formula  symmetry  system  experiment  method  remark  calculated band gap [eV]
L12 Pt3Al  -  +1.6% biaxial strain in the (110) plane, other dimensions held  -  HISS+SOC  -  0.00
BaScCu2Ge2  P-3m1  -  -  MS2  -  0.00
LiScAuTl  F-43m, no. 216  -  -  DFT (LDA)  -  0.25
ordered Hg0.4Zn0.6S0.8Se0.2  Imm2, no. 44  -  -  hybrid DFT (HSE06)  -  1.50
ordered CdS0.75Te0.125Se0.125  Pm, no. 6  on the lattice of Hg8S6TeSe  -  GW (G0W0@r2SCAN)  -  1.84
Cs2Li4Br5Cl  I-42m, no. 121  -  -  AM05  -  4.64
ordered BaSb0.5As1.5Bi  P1, no. 1  -  -  vdW-DF-cx  -  0.00
NaCa2SbO  P4/mmm, no. 123  -  -  r2SCAN+D3(BJ)  -  0.99
ZrFe5O3  P31m, no. 157  on the lattice of ZrTi5O3  -  hybrid DFT (HSE06)  -  0.00
Sc4HfTiIr6  C2/m  -0.5% biaxial strain in the (100) plane  -  hybrid DFT (HSE06)  -  0.00
Ti2WB2  P4/mbm  -  -  PBEsol+SOC  -  0.00
KRhSe2  R3m, no. 160  -  -  hybrid DFT (HSE06)  -  1.79
ordered Zr0.5Ti0.5C  Pmmn, no. 59  -  -  hybrid DFT (HSE06)  -  0.00
SrCuAgGeS3Se  P1  -  -  DFT (PBEsol)  -  0.63
Nb2RuNiSn2  I-42d, no. 122  -  -  B1WC  -  0.86
Ge2Si  P-3m1, no. 164  -0.75% biaxial strain in the (0001) plane  -  hybrid DFT (HSE06)  -  0.94
Mo2AlRh  Cmmm, no. 65  -  -  HISS  -  0.00
YScPdCu  F-43m, no. 216  -  -  r2SCAN+SOC  -  0.00
CrAu5  P2/m, no. 10  -  -  DFT (r2SCAN)  not the ground state  0.00
Al4NSb3  I-42m  -  -  hybrid DFT (HSE06)  -  0.57
Sr4SbTe2Cl  I4/mmm, no. 139  -2.4% biaxial strain in the (100) plane  -  r2SCAN50  -  3.57
K2CdBr2Cl2  C2/m, no. 12  -  -  DFT (r2SCAN)  -  3.91
Sr2CN2I2  C2/m, no. 12  on the lattice of Ba2CN2I2  -  PBE0  -  5.12
ordered In2Sn0.5Ge0.5S  I-4, no. 82  -  -  HISS  -  0.75
AgCuAl2Te4  I-42m  -  -  mTASK  -  1.97
CaS  P63/mmc  +1% uniaxial strain along [11-20], other dimensions held  unstrained CaS (NaCl type, Fm-3m): band gap = 4.43 eV (single crystal, 2 K, indirect, X conduction band to Γ valence band)  DD-PBE0  -  4.00
wurtzite zinc telluride  -  -  ZnTe (P63mc): band gap = 2.3 eV (nanostructure, micro-photoluminescence of single nanowires at room temperature)  hybrid DFT (HSE06)  -  2.26
LaPtIn3  I4mm, no. 107  -1% biaxial strain in the (001) plane  -  HISS  -  0.00
SrPtGe2  R-3m, no. 166  -  -  hybrid DFT (HSE06)  -  0.00
Cd3Zn3S2Se4  P3m1, no. 156  +1.6% uniaxial strain along [1-100]  -  DFT (PBEsol)  -  0.68
ordered In0.5Al0.5Te  R-3m, no. 166  -  -  DFT (LDA)  -  0.00
ScAlF6  Fm-3m, no. 225  -  -  hybrid DFT (HSE06)  -  9.24